Hf3ScO2S2 in P3m1 by DFT (LDA) -> electronic DOS in a window of about ±0.2 eV centered on the Fermi energy 0.588 states/eV per atom
SiGe5O12 in P1 by DFT-r2SCAN -> maximum zone-centre vibrational frequency of the computational cell 1050 cm-1, ΔE_mix vs. C2/c SiO2 and C2/c GeO2 5.508 meV atom⁻¹
TaNbN2 in Pmm2 by DFT-PBEsol -> Debye temperature from elastic wave velocities 680.2 K
Ga3MgBa in I-4m2 by DFT-HSE06 -> electronic DOS in a window of about ±0.2 eV centered on the Fermi energy 0.289 states/eV per atom, polycrystalline shear modulus in the Voigt-Reuss-Hill approximation 35.39 GPa, VRH-averaged elastic modulus E 84.12 GPa, c11 79.76 GPa, c12 28.83 GPa, c13 26.66 GPa
Al3Ga2IrSc3 in P-62m by N12 -> average volume per atom 17.1 Å^3/atom
SnZnAu2S3Se in P1 by DFT-r2SCAN -> wavenumber of the lowest-lying optical phonon at the Brillouin zone centre (negative if imaginary) 43.31 cm-1
CoFeSi2 in P4/mmm by DFT-PBEsol -> c12 164.9 GPa, c13 220.0 GPa, c33 316.5 GPa, c44 84.57 GPa, largest atomic spin magnetic moment 0.542 μB, polycrystalline Poisson's ratio ν (Hill average) 0.369
Al2SrTe4 in I422 by DFT-r2SCAN (remark: without LO-TO splitting) -> top zone-centre optical mode 352 cm-1
Zr2Pt2Se7Te in P3m1, +1% uniaxial strain along [1-100] by r2SCAN+rVV10 -> electronic DOS in a window of about ±0.4 eV centered on the Fermi energy 0.205 states/eV per atom
SnS2 in Fd-3m by HISS -> calculated bandgap 2.40 eV; vs expt.: SnS2 (2H polytype, hexagonal layered, P-3m1): band gap 2.48 eV (single crystal, 0 K, FTIR optical absorption)
PbZrY in P4/nmm by DFT-HSE06 -> bulk elastic modulus 76 GPa
Ba2Bi2S5 in C2/m by DFT-r2SCAN -> average volume per atom 30.4 Å^3/atom
GaAsO4 in Cmmm by DFT (LDA) (remark: without LO-TO splitting) -> top zone-centre optical mode 803 cm-1
Pb2Sc3 in R-3m by DFT-HSE06 (remark: without LO-TO splitting) -> top zone-centre optical mode 272 cm-1
NiIrMnTa in Pmmm, at the lattice parameters of VMnIrNi by DFT-r2SCAN (remark: without LO-TO splitting) -> top zone-centre optical mode 305 cm-1
SnInCuBa in R3m, at the lattice parameters of BaPdInSn by SCAN -> electronic DOS in a window of about ±0.2 eV centered on the Fermi energy 0.449 states/eV per atom, average electron speed at the Fermi level 4.009 10⁵ m/s